Simulation summary

Compound & Symmetry & Functional & Result & lab value \\
\hline
RhNbO4 & I41md, tetragonal & DFT (r2SCAN) & refractive index n⊥ for polarisation normal to c 2.923; refractive index for light polarized along the c axis 2.966 & - \\
GaS & P-6m2, hexagonal & r2SCAN and r2SCAN+rVV10 & refractive index n⊥ for polarisation normal to c 2.531; refractive index for light polarized along the c axis 2.214 & GaS (P63/mmc): refractive index 2.715 (at 633 nm); GaS (beta, hexagonal layered, P63/mmc): refractive index 2.79 (single crystal, at 570 nm, in the basal plane, 300 K, optical transmission and reflection) \\
Ca2InGaO5 & Cmc21, orthorhombic & DFT (r2SCAN) & refractive index for light polarized along the a axis 1.955; refractive index for light polarized along the b axis 1.920; refractive index for light polarized along the c axis 1.914 & - \\
W2MoSe2S4 & P3m1, trigonal & r2SCAN and r2SCAN+rVV10 & refractive index n⊥ for polarisation normal to c 3.716; refractive index for light polarized along the c axis 2.259 & - \\
Tl3SbS3 & R3m, rhombohedral & DFT (r2SCAN) & refractive index n⊥ for polarisation normal to c 3.090; refractive index for light polarized along the c axis 2.860 & - \\
Dy3CuGeS7 & P63, hexagonal & DFT (r2SCAN) & refractive index n⊥ for polarisation normal to c 2.683; refractive index for light polarized along the c axis 2.643 & - \\
Ba2YInS5 & Cmc21, orthorhombic & r2SCAN and r2SCAN+rVV10 & refractive index for light polarized along the a axis 2.349; refractive index for light polarized along the b axis 2.296; refractive index for light polarized along the c axis 2.285 & - \\
Ba3Ge6O9N4 & P3, trigonal & DFT (r2SCAN) & refractive index n⊥ for polarisation normal to c 1.871; refractive index for light polarized along the c axis 1.837 & - \\